Q: What does PBEsol+U give for orthorhombic FrAgO₂ (Cmcm)?
A: The shear modulus (Hill average) is 10.38 GPa, the Young's modulus (Hill average) is 27.75 GPa, the highest zone-centre vibration of the computed cell is 581.7 cm⁻¹, the Poisson's ratio (Hill average) is 0.337, the longitudinal speed of sound in a polycrystal is 2.629 km/s and the transverse speed of sound in a polycrystal is 1.304 km/s.

Q: What does HSE06+D3 give for monoclinic HfS₃ (P2₁/m) (+5.4% shear deformation between [100] and [010])?
A: The mean distance to the nearest neighbour is 2.312 Å, the shortest distance from S to its first shell of neighbours is 2.056 Å and the longest distance from S to its first shell of neighbours is 2.697 Å.

Task: estimate the HSE06+D3(BJ) result for tetragonal ordered AuBr₀.₅I₀.₅ (P4̄2₁m) (ε = +1% along [110], all other strain components zero).
Answer: calculated band gap 2.71 eV

Task: estimate the DFT-r2SCAN result for hexagonal CaAuP (P6₃/mmc).
Answer: elastic constant C44 30.82 GPa, Poisson's ratio (Hill average) 0.284, longitudinal speed of sound in a polycrystal 4.265 km/s, transverse speed of sound in a polycrystal 2.342 km/s and elastic Debye temperature 282.5 K

Task: estimate the r2SCAN+D3(BJ) result for orthorhombic Eu₄AgAs (Cmmm) (remark: doubtful).
Answer: density of states within about 0.2 eV of the Fermi level 0.852 states/eV per atom

Task: estimate the DFT-PBEsol result for tetragonal ordered ZrSiTe₀.₅Se₀.₅ (P4mm).
Answer: bulk modulus 87 GPa

Task: estimate the DFT-r2SCAN result for cubic IrPd₇ (Fm3̄m) (remark: doubtful).
Answer: density of states within about 0.2 eV of the Fermi level 1.610 states/eV per atom

Task: estimate the DFT-HSE06 result for orthorhombic W₅Ag (Cmmm) (+1% (001) biaxial strain).
Answer: calculated band gap 0.00 eV

Q: What does evGW@r2SCAN give for orthorhombic In₂BiSbS₆ (Pmn2₁) (+0.75% (100) biaxial strain)?
A: The calculated band gap is 2.61 eV.

Task: estimate the DFT-r2SCAN result for RbK2LaCl6 (R3) (+3% uniaxial strain along [0001]) (remark: without LO-TO splitting).
Answer: top optical phonon 241 cm⁻¹

Q: What does DFT-r2SCAN give for trigonal ordered Mg₀.₂₅Cd₀.₇₅Te (P3m1) (remark: doubtful)?
A: The lattice thermal conductivity along the c axis at 300 K is 4.334 W/(m K).

Task: estimate the PET-OMat-S (machine-learned potential) result for trigonal AlB₇N₈ (P3m1) (+0.5% (0001) biaxial strain).
Answer: energy relative to the unstrained cell 0.893 meV/atom and mean in-plane stress, positive in tension 4.307 GPa

Task: estimate the DFT-r2SCAN result for orthorhombic SnNbGe₂ (Pmc2₁).
Answer: lowest optical phonon at the zone centre (negative if imaginary) 64.12 cm⁻¹

Q: What does DFT-r2SCAN give for cubic KYRuH₆ (F4̄3m)?
A: The static permittivity is 17.2.

Q: What does DFT-r2SCAN give for NiO (R-3m)?
A: The largest spin moment on one atom is 1.556 μB.
Measurements on it find an ordered moment of 1.94 μB (for Ni, 2 K, neutron powder diffraction).

Task: estimate the SevenNet-l3i5 (machine-learned potential) result for orthorhombic K₃AgO₂ (Ibam) (remark: without LO-TO splitting).
Answer: top optical phonon 394 cm⁻¹